First-principles data

PET-OMAD-S (machine-learned potential) predicts that Nb3Rh in Pm-3n has a volume of 16.7 Å³/atom. When Nb3Rh (Pm-3n) is measured, the volume is 16.73 Å³/atom (diffraction). PBEsol predicts that triclinic Si3GeN4SeO in P1 has a volume of 13.1 Å³/atom. PET-MAD-S 1.6 (machine-learned potential) predicts that monoclinic Al3GaIn2N6 in Cm (+1.5% (001) biaxial strain, out-of-plane dimension fixed) has an energy relative to the unstrained cell of 7.097 meV/atom and a mean in-plane stress, positive in tension of 6.040 GPa. PBE gives MnP-type NiSi in Pnma (-2% (001) biaxial strain) a density of states within about 0.2 eV of the Fermi level of 0.305 states/eV per atom and a mean in-plane stress, positive in tension of -5.934 GPa. PBE predicts that orthorhombic Au2SiP2 in Cmcm (at 1.5 GPa) has a density of states within about 0.2 eV of the Fermi level of 0.331 states/eV per atom. PET-OMat-S (machine-learned potential) predicts that tetragonal LuAuCs2I6 in P4/mmm (remark: without LO-TO splitting) has a top optical phonon of 136 cm-1. PBEsol gives monoclinic VCr2As2I2 in C2/m (+1% (001) biaxial strain) a net moment of 1.27 μB/atom. GFN1-xTB (tight binding) gives Ga3AlO6 in Cm (-2.25% biaxial strain in the (010) plane) a volume of 10.8 Å³/atom. r²SCAN predicts that rhombohedral AlAgSSe in R3m has a volume of 23.4 Å³/atom. rSCAN gives tetragonal TiZrHfGeO8 in I-4 (+1% (001) biaxial strain) a computed band gap of 3.45 eV. PBEsol predicts that a two-dimensional (2D) nanosheet of SiP has a computed band gap of 1.64 eV. GFN1-xTB (tight binding) predicts that rutile TiO2 (+0.5% (001) biaxial strain) has an energy relative to the unstrained cell of 0.331 meV/atom and a mean in-plane stress, positive in tension of 1.135 GPa.